Calculated properties

* In2O3 (P63/mmc), at 6 GPa: LC-ωPBE+SOC theoretical smallest direct gap 8.423 eV [experimental value: In2O3 (cubic, Ia-3) at ambient pressure: band gap = 2.8 eV]
* tetragonal Al3AgAs2Se2 (P-4m2): r²SCAN0 theoretical smallest direct gap 3.022 eV
* Rb2LiIrBr6 (P-3m1), +1.2% biaxial strain in the (11-20) plane: HSE theoretical smallest direct gap 3.217 eV
* rhombohedral Y2ZnGeO6 (R-3): LDA theoretical smallest direct gap 3.801 eV
* orthorhombic Ca3GeO (Imma): HSE theoretical smallest direct gap 0.616 eV [experimental value: optical gap = 0.8 eV (from a Tauc plot for a direct gap, at room temperature, by diffuse reflectance, on a pressed powder)]
* monoclinic PtTeF2 (P21/m): DSH theoretical smallest direct gap 2.514 eV
* rhombohedral HfSi5C6 (R3), biaxial ε∥ = -1.5%, (0001) plane: evGW@r²SCAN theoretical smallest direct gap 3.139 eV
* Cd3GeI8 (R-3m), +1% biaxial strain in the (0001) plane: rMS-RPBEl theoretical smallest direct gap 2.506 eV
* tetragonal ordered AlP0.25As0.25Sb0.5 (P-4m2): HSE theoretical smallest direct gap 1.294 eV, hole mass (harmonic mean over directions) 0.238 m_e
* rhombohedral AlInO3 (R3m), biaxial ε∥ = -3.6%, (11-20) plane: HSE theoretical smallest direct gap 4.385 eV
* zinc-blende CdTe (F-43m), -1% biaxial strain in the (110) plane: r²SCAN theoretical smallest direct gap 1.156 eV [experimental value: unstrained CdTe (zincblende, F-43m): band gap = 1.49 eV (298 K, direct)]
* K3Sc3Se2STe3 (Cm): HSE theoretical smallest direct gap 2.372 eV
* Bi2OS2 (P4/nmm), +2% biaxial strain in the (001) plane: DSH+SOC theoretical smallest direct gap 0.672 eV [experimental value: Bi2OS2 (P4/nmm): optical gap = 0.99 eV (from a Tauc plot that assumes a direct transition, at an unstated temperature, by diffuse reflectance, on a powder)]
* PbBiO2I (I4mm): DSH theoretical smallest direct gap 3.419 eV, median energy of the optical transitions 6.505 eV
* trigonal MgSr2S3 (P-3m1): r²SCAN theoretical smallest direct gap 3.633 eV
* orthorhombic Al2LuN3 (Imm2): DD-PBE0 theoretical smallest direct gap 3.594 eV